Computed values

[LDA] Ru₂AlKO₆ (space group Imm2, orthorhombic), -0.5% biaxial strain in the (001) plane: volume = 10.3 Å³/atom
[PBE] ZnCd₂MgS₄ (space group Pmmm, orthorhombic), at 3 GPa: volume = 18.5 Å³/atom
[PET-OMAD-S (machine-learned potential)] Al₄Ga₄P₇As (space group P3m1, trigonal), -0.5% uniaxial strain along [0001]: volume = 20.5 Å³/atom
[MS2] AlInP₂ (space group P3m1, trigonal), P3m1 order with 33% unlike pairs: volume = 23.0 Å³/atom
[PBEsol] delta-MoN (space group P63mc), -4.5% uniaxial strain along [0001]: volume = 9.7 Å³/atom; vs experiment: unstrained MoN (P63mc): volume 10.01 Å³/atom (diffraction)
[PBE] HfGeO₄ (hafnium germanate) (space group I4₁/a, tetragonal): volume = 10.5 Å³/atom; vs experiment: volume 10.34 Å³/atom (diffraction)
[PBE] FeCoBaAs₂ (space group I4̄m2, tetragonal), +1% biaxial strain in the (001) plane: volume = 20.0 Å³/atom
[PET-OMAD-S+D3(BJ) (machine-learned potential)] InY₃S₃Se₃ (space group R3m, rhombohedral): volume = 24.0 Å³/atom
[PBE+D3(BJ)] LiBiO₃ (lithium bismuthate) (space group R3̄c, rhombohedral): volume = 12.3 Å³/atom
[PBEsol] Sn₄GeSi₃ (space group R3m, rhombohedral), +1% biaxial strain in the (0001) plane: volume = 27.6 Å³/atom
[PBEsol] PbTe (lead telluride) (space group P6₃/mmc, hexagonal): volume = 41.3 Å³/atom; vs experiment: PbTe (Fm-3m): volume 33.90 Å³/atom (diffraction)
[r2SCAN] W₃Nb₂TaC₅ (space group Cm, monoclinic), +2% biaxial strain in the (010) plane: volume = 12.0 Å³/atom
[optB88-vdW] In2SeS (space group R3m), -0.75% biaxial strain in the (0001) plane: volume = 29.2 Å³/atom
[PBEsol] ScGa2AlO6 (space group Cm): volume = 10.2 Å³/atom
[PET-OMat-S (machine-learned potential)] GaInAsSb (space group R3m, rhombohedral), +1% uniaxial strain along [0001]: volume = 30.3 Å³/atom
[SCAN] RhRu (space group P6̄m2, hexagonal): volume = 13.6 Å³/atom